formula & space group & system & functional & volume per atom [Å3/atom] & lab value \\
\hline
Zr$_3$RuFe & P6$_3$/m, No. 176 & - & GGA-PBE & 20 & - \\
rhombohedral lanthanum aluminate & - & (11$\bar{2}$0) biaxial strain, ε = +2% & CHGNet 0.3.0+D3(BJ) (machine-learned potential) & 11 & unstrained LaAlO3 (R-3c): volume 11.05 Å³/atom (diffraction) \\
Cd$_2$VO$_4$ & P4$_3$22, No. 95 & - & PBE+U & 13 & - \\
TaNbP2 & Imm2 & +2% biaxial strain in the (001) plane & rev-vdW-DF2 & 16 & - \\
ordered Ge$_{0.75}$Si$_{0.25}$ & P$\bar{3}$m1, No. 164 & uniaxial [0001] strain of +1.6% & GFN1-xTB (tight binding) & 24 & - \\
ZrTiSe4 & P-4m2 & - & GGA-PBE & 23 & ZrTiSe4 (P2/m): volume 23.13 Å³/atom (diffraction) \\
Ba$_2$PbP$_2$ & Cmc2$_1$, No. 36 & - & GGA-PBEsol & 31 & - \\
TaW$_2$Mo & P2/m, No. 10 & uniaxial [010] strain of -2% & SevenNet-0 (machine-learned potential) & 17 & - \\
PtSnWSe$_6$ & P3m1, No. 156 & at a pressure of 1 GPa & rev-vdW-DF2 & 22 & - \\
Nb$_5$N$_6$ & P6$_3$/mcm, No. 193 & (0001) biaxial strain, ε = -3% & r²SCAN & 11 & unstrained Nb5N6 (P63/mcm): volume 11.02 Å³/atom (diffraction) \\
chromium gallium carbide MAX phase & P6$_3$/mmc, No. 194 & uniaxial [1$\bar{1}$00] strain of -3% & GGA-PBEsol & 11 & - \\
yavapaiite-type BaMoP$_2$O$_8$ & - & (001) biaxial strain, ε = -1% & PET-OMat-S (machine-learned potential) & 15 & unstrained BaMoP2O8 (C2/m): volume 14.06 Å³/atom (diffraction) \\